DFT results

Crystal; Space group; System; Theory; Remark; Result; lab value
W2Co3PtNi2; Pmm2; on the lattice of Fe2Co3PtNi2; HSE12s; -; density of states within about 0.2 eV of the Fermi level 0.488 states/eV per atom; -
Ni3Rh3Al2; #47; -; r2SCAN meta-GGA; -; "density 9.012 g/cm³; mean distance to the nearest neighbour 2.507 Å; lattice constant a 2.987 Å; lattice constant b 4.055 Å; lattice constant c 8.195 Å; mean distance from the Ni site to its 12 nearest neighbours 2.639 Å"; -
InCoS2; #166; -; MACE-MPA-0 (machine-learned potential); -; lowest optical phonon at the zone centre (negative if imaginary) 22.82 cm⁻¹; -
Pt3Ni3GeSi2; #119; -; r2SCAN meta-GGA; -; "lattice constant a 3.794 Å; lattice constant c 17.94 Å; density 11.45 g/cm³; mean distance to the nearest neighbour 2.381 Å; shortest distance from Ni to its first shell of neighbours 2.349 Å; longest distance from Ni to its first shell of neighbours 2.847 Å"; -
Ca2BO3F; R-3c; -; DFT (PBEsol); -; "elastic constant C33 77.06 GPa; elastic constant C44 2.40 GPa; Poisson's ratio (Hill average) 0.429"; -
C40 CrSi2; #180; -0.5% uniaxial strain along [0001]; r2SCAN meta-GGA; -; volume 11.6 Å³ per atom; unstrained CrSi2 (P6422): volume = 12.02 Å³/atom (diffraction)
Ag2AuCu5; #38; -; DFT-LDA; -; volume 13.0 Å³ per atom; -
Co2Pd3Fe; #25; -1% uniaxial strain along [001]; DFT (PBEsol); doubtful; longest distance from Co to its first shell of neighbours 2.849 Å; -
In2AlTe4; #82; -; PET-MAD-S 1.6 (machine-learned potential); doubtful: it relaxed to a cell whose proportions differ from the given one's by over 8%; volume 35.7 Å³ per atom; -
NbV2Ge2Si4; Fmm2; -; DFT (PBEsol); -; volume 13.8 Å³ per atom; -
Sn5Cd2Se3Te4; Imm2; -; vdW-DF2; doubtful: it includes the strain energy of another functional's geometry; formation energy -0.22 eV per atom; -
bcc Fe; -; -; PBEsol+DMFT; -; calculated band gap 0.00 eV; band gap = 0 eV (a metal, no gap)
Pt3Ag5; #123; -; r2SCAN meta-GGA; -; "shear modulus (Hill average) 41.92 GPa; Young's modulus (Hill average) 114.8 GPa; energy relative to the R-3m structure 46.36 meV/atom; Poisson's ratio (Hill average) 0.370; longitudinal speed of sound in a polycrystal 3.779 km/s; transverse speed of sound in a polycrystal 1.718 km/s"; -
CrCu2ZnN; P4/mmm; -4.5% biaxial strain in the (001) plane, other dimensions held; DFT-LDA; -; magnetic moment 0.16 μB per atom; -
PtSbSe; #198; -; HSE06 hybrid DFT; -; density of states within about 0.4 eV of the Fermi level 0.330 states/eV per atom; -
Ti2InN; #160; -; revTPSS; doubtful: it includes the strain energy of another functional's geometry; formation energy -1.12 eV per atom; -
KAlSeS; P-1; P-1 order with 43% unlike pairs; PET-OMAD-S (machine-learned potential); -; bulk modulus 17 GPa; -
H4MnO2Cl2; #12; -3% uniaxial strain along [001]; r2SCAN meta-GGA; "not the ground state; doubtful"; electron effective mass 1.83 electron masses; -
InSnCrH6; P-6m2; -; HSE06 hybrid DFT; -; magnetic moment 0.11 μB per atom; -
Ni3Au2Zn3; #115; -1.5% uniaxial strain along [001]; r2SCAN meta-GGA; -; volume 13.2 Å³ per atom; -
TiRhCoCd; #216; -; HSE06 hybrid DFT; -; "Poisson's ratio (Hill average) 0.308; longitudinal speed of sound in a polycrystal 5.614 km/s; transverse speed of sound in a polycrystal 2.954 km/s; elastic Debye temperature 405.0 K"; -
WCu4; #166; -; HSE06 hybrid DFT; -; density of states within about 0.2 eV of the Fermi level 0.341 states/eV per atom; -
C14H14Cl2N2O4Pt; #15; at 3 GPa; rVV10; -; calculated band gap 2.02 eV; -
LaMn2In2B; P4/mmm; -; LAK; -; "density of states within about 0.2 eV of the Fermi level 0.587 states/eV per atom; spin polarisation near the Fermi level -9.11 %; largest spin moment on one atom 3.479 μB"; -
FeAu; #166; -; HSE06 hybrid DFT; -; magnetic moment 1.66 μB per atom; -
La4Pt2Pd2As3P; #5; +1% biaxial strain in the (001) plane; HSE06 hybrid DFT; -; calculated band gap 0.00 eV; -
Ta4ReWMnFe; #25; -; DFT (PBEsol); -; "density of states within about 0.4 eV of the Fermi level 0.588 states/eV per atom; spin polarisation near the Fermi level 13.58 %; largest spin moment on one atom 0.619 μB"; -
Mg3Y3Hg3TlIn2; #44; +1.5% shear strain between [010] and [001]; HSE06 hybrid DFT; -; density of states within about 0.4 eV of the Fermi level 0.260 states/eV per atom; -
Ru7Mn3; #156; -; PET-OMat-S (machine-learned potential); -; "elastic constant C44 148.1 GPa; Poisson's ratio (Hill average) 0.271; longitudinal speed of sound in a polycrystal 6.734 km/s; transverse speed of sound in a polycrystal 3.773 km/s; elastic Debye temperature 532.7 K"; -
Cu4LiAl; C2/m; +2% uniaxial strain along [001]; HSE06 hybrid DFT; -; volume 12.5 Å³ per atom; -
NbCoCu4; #216; -; r2SCAN meta-GGA; doubtful: the average over energy may be far from the value at the Fermi level itself, and can even change the other way; density of states within about 0.2 eV of the Fermi level 0.375 states/eV per atom; -
Cd5ZnS2Te4; Cm; +1.5% biaxial strain in the (001) plane; HSE06 hybrid DFT; -; volume 31.2 Å³ per atom; -